Computed values

Crystal & Space group & Case & Theory & Theoretical band-gap energy [eV] & experiment \\
\hline
B$_{6}$As$_{5}$Sb & Cm & - & DFT-r2SCAN & 1.0 & - \\
Sc$_{2}$VAsO$_{8}$ & I$\bar{4}$ & -1% [001] uniaxial strain & DSH & 5.3 & - \\
Mn5Pt2PdNi2 & P4/mmm & - & DFT-r2SCAN & 0.0 & - \\
Ga$_{5}$P$_{2}$AsSb$_{2}$ & I$\bar{4}$m2 & -2% isotropic strain within the (001) plane & DFT-HSE06 & 1.1 & - \\
MgSn$_{2}$As$_{2}$ & Cmc2$_{1}$ & - & DFT-HSE06 & 0.0 & - \\
In$_{2}$BN$_{2}$Sb & P3m1 & - & DFT-HSE06 & 0.0 & - \\
C2H5PO2 & P1 & at 4 GPa & HSE06+D3(BJ) & 6.3 & - \\
AgYS2 & Amm2 & - & DFT-HSE06 & 2.6 & - \\
Au$_{6}$Pd$_{2}$Sn$_{3}$Sb & Pmm2 & lattice fixed to that of Ni$_{6}$Pd$_{2}$Sn$_{3}$Sb & DFT-HSE06 & 0.0 & - \\
Mg2LaPt & Cmcm & - & BEEF-vdW & 0.0 & - \\
Pb2GeHgTe4 & #65 & using the Pb2SnHgTe4 cell parameters & DFT-r2SCAN & 0.0 & - \\
4H-ZnS & - & [0001], [1$\bar{1}$00] shear strain component = +3.6% & DFT-HSE06 & 3.3 & unstrained ZnS (4H, P63mc): band gap 3.85 eV \\
Li2MgSnSe4 & I-4 & - & DFT-r2SCAN & 2.3 & Li2MgSnSe4 (orthorhombic): band gap 2.62 eV \\
Y$_{6}$Sc$_{2}$CN & P4/mmm & lattice fixed to that of Y$_{6}$Ga$_{2}$CN & DFT (LDA) & 0.0 & - \\
C$_{2}$H$_{4}$S$_{2}$ & Pna2$_{1}$ & external pressure of 3 GPa & HSE06+D3 & 2.8 & - \\
GeBr$_{4}$ & I$\bar{4}$2m & external pressure of 4.5 GPa & HSE06+D3 & 3.7 & - \\
LaLu2NbO7 & Cmcm & - & EV93 & 3.0 & - \\
Ag$_{8}$CuSn$_{3}$ & P3m1 & external pressure of 0.5 GPa & optB86b-vdW & 0.0 & - \\
NaLiCoS2 & Cm & - & DFT-HSE06 & 3.0 & - \\
Sc2VPO8 & I-4m2 & at 6 GPa & vdW-DF3-opt2 & 3.0 & ScV0.5P0.5O4 (alloy, I41/amd) at ambient pressure: band gap 3.46 eV (295 K, diffuse reflectance) \\
HfW$_{4}$Si$_{3}$C$_{8}$ & P3m1 & - & DFT-PBEsol & 0.0 & - \\
GaIn$_{3}$AlN$_{5}$ & R3m & -1.5% [11$\bar{2}$0] uniaxial strain & HISS & 1.8 & - \\
La2Co17 & R-3m & - & HSE12s & 0.0 & - \\
Nb2C & P-3m1 & +1.2% shear strain between [1-100] and [11-20] & DFT-HSE06 & 0.0 & unstrained NbC0.5 (alloy, orthorhombic): band gap 0 eV (a metal, no gap) \\
Cr$_{3}$Ru & Pm$\bar{3}$n & lattice fixed to that of Cr$_{3}$Co & OFR2 & 0.0 & unstrained Cr3Ru (Cr3Si type, Pm-3n): band gap 0 eV (a metal, no gap) \\
C$_{10}$H$_{18}$Br$_{2}$N$_{4}$S$_{2}$Sn & P$\bar{1}$ & - & rVV10 & 3.2 & - \\
Zn$_{2}$Pd$_{6}$B & Fm$\bar{3}$m & - & HSE03 & 0.0 & - \\
monoclinic Y2O3 & C2/m & +1.5% biaxial strain in the (010) plane & evGW0@PBEsol & 5.9 & unstrained Y2O3 (bixbyite, Ia-3): band gap 5.5 eV \\
Ir$_{7}$GeSi$_{6}$ & P4/mmm & - & DFT-PBEsol & 0.0 & - \\
Sc$_{2}$S$_{3}$ & Fddd & +2.4% isotropic strain within the (001) plane & DD-PBE0 & 2.0 & unstrained Sc2S3 (Fddd): band gap 2.53 eV (powder, diffuse reflection spectroscopy) \\
Nb$_{2}$MoS$_{2}$Se$_{4}$ & P3m1 & - & HSE06+D3(BJ) & 0.0 & - \\
NbCo$_{5}$ & Cmmm & FM ordering & PBEsol+SOC & 0.0 & - \\